Task: estimate the SevenNet-0 (machine-learned potential) result for CuNiLaCa [#38].
Answer: E_form -0.2 eV/atom

Task: estimate the r²SCAN result for Zr3Au6Fe2Co [C2/m].
Answer: E_form -0.1 eV/atom

Q: What does WC give for CaSr2Te3 [#164]?
A: The E_form is -1.8 eV/atom.

Task: estimate the rSCAN result for CdAlAsS [R3m] (remark: doubtful: it includes the strain energy of another functional's geometry).
Answer: E_form -0.8 eV/atom

Q: What does PBEsol give for FeSc3N [Pm-3m]?
A: The E_form is -0.7 eV/atom.

Task: estimate the LDA result for GaLi2 [#63].
Answer: E_form -0.3 eV/atom
In experiments on it, the formation enthalpy is -73.8 kJ/mol (by direct reaction calorimetry).

Task: estimate the PBEsol result for Ag3Cu2NaCl6 [#5].
Answer: E_form -0.6 eV/atom

Task: estimate the HSE06 result for Fe5Ir [Cmmm].
Answer: E_form -0.2 eV/atom